DFT results

DFT-PBEsol run on cubic CaZn3O4 (space group P-43m) finished: volume per atom = 12.9 Å3/atom
MACE-MPA-0 (machine-learned potential) run on LiPdP (space group F-43m) finished: volume per atom = 15.4 Å3/atom
PBEsol+D3 run on Tl2Ga3P3S3 (space group Pm) finished: volume per atom = 22.8 Å3/atom
DFT-PBEsol run on cubic Li2MgCd (space group Fm-3m) finished: volume per atom = 18.0 Å3/atom
r2SCAN+rVV10 run on cubic TiTe2 (space group Fd-3m) finished: volume per atom = 27.8 Å3/atom; vs measured: TiTe2 (P-3m1): volume = 26.76 Å³/atom (diffraction)
DFT-PBEsol run on MnP-type PtSi, -1% uniaxial strain along [001] finished: volume per atom = 14.8 Å3/atom; vs measured: unstrained PtSi (Pnma): volume = 14.95 Å³/atom (diffraction)
DFT-r2SCAN run on rhombohedral Cs3InCl6 (space group R-3) finished: volume per atom = 37.1 Å3/atom
DFT-PBEsol run on Ni2GeO4 (space group Fd-3m), -1% biaxial strain in the (001) plane finished: volume per atom = 9.8 Å3/atom
PET-OMat-S (machine-learned potential) run on rhombohedral Hf2IrCo3 (space group R-3m) finished: volume per atom = 14.4 Å3/atom
r2SCAN+D3(BJ)-ATM run on rhombohedral PdCu (space group R-3m) finished: volume per atom = 13.3 Å3/atom; vs measured: PdCu (Pm-3m): volume = 13.34 Å³/atom (diffraction)
DFT-r2SCAN run on monoclinic In4PAsSb2 (space group Cm) finished: volume per atom = 31.1 Å3/atom
DFT-PBEsol run on rhombohedral Cr2GaC (space group R3m) finished: volume per atom = 10.7 Å3/atom
HISS run on CdHg3Se4 (space group I-42m) finished: volume per atom = 28.7 Å3/atom
MACE-MPA-0 (machine-learned potential) run on triclinic MgZn2In2Se6 (space group P1) finished: volume per atom = 27.5 Å3/atom
DFT-PBEsol run on rhombohedral CsSbS2 (space group R3m) finished: volume per atom = 28.3 Å3/atom; vs measured: CsSbS2 (P21/c): volume = 32.64 Å³/atom (diffraction)
r2SCAN+SOC run on tetragonal TaNb2Mo5 (space group I4/mmm), -0.5% biaxial strain in the (001) plane finished: volume per atom = 16.3 Å3/atom
PET-OMAD-S (machine-learned potential) run on monoclinic K2HgSnSSe3 (space group Cm) finished: volume per atom = 30.2 Å3/atom
PET-OMat-S (machine-learned potential) run on Ta2O5 (space group Pmmn) finished: volume per atom = 14.1 Å3/atom; vs measured: Ta2O5 (Pmmm): volume = 12.73 Å³/atom (diffraction)
DFT-HSE06 run on Tl2LiYI6 (space group Fm-3m) finished: volume per atom = 41.3 Å3/atom
SevenNet-0 (machine-learned potential) run on rhombohedral SnInSeS (space group R3m) finished: volume per atom = 28.5 Å3/atom
r2SCAN+rVV10 run on trigonal Hf2CoPdGe2 (space group P3m1) finished: volume per atom = 16.2 Å3/atom
DFT-r2SCAN run on zinc-blende SiGe, +1% biaxial strain in the (110) plane finished: volume per atom = 21.6 Å3/atom
OFR2 run on MgBeCd4Se2Te4 (space group C2) finished: volume per atom = 29.5 Å3/atom
r2SCAN-L run on rhombohedral Ca2SSe (space group R-3m) finished: volume per atom = 24.2 Å3/atom
DFT-r2SCAN run on SrTiPt2 (space group Cmmm) finished: volume per atom = 19.7 Å3/atom
r2SCAN+D3(BJ) run on triclinic YAsSe4 (space group P-1), at 0.5 GPa finished: volume per atom = 26.9 Å3/atom
r2SCAN+D4 run on TeSe2 (space group C2/m), -1% uniaxial strain along [001] finished: volume per atom = 28.6 Å3/atom
GFN1-xTB (tight binding) run on InGa4P3As2 (space group R3m), +1.5% uniaxial strain along [11-20] finished: volume per atom = 23.6 Å3/atom
r2SCAN-L run on hexagonal Nb2Ge (space group P-62m) finished: volume per atom = 17.2 Å3/atom
DFT-r2SCAN run on cubic Cr2Rh (space group Fd-3m) finished: volume per atom = 12.1 Å3/atom
DFT-PBEsol run on orthorhombic TiTaRu2 (space group Cmcm) finished: volume per atom = 14.8 Å3/atom
AM05 run on orthorhombic Ru2Ge (space group Immm) finished: volume per atom = 14.1 Å3/atom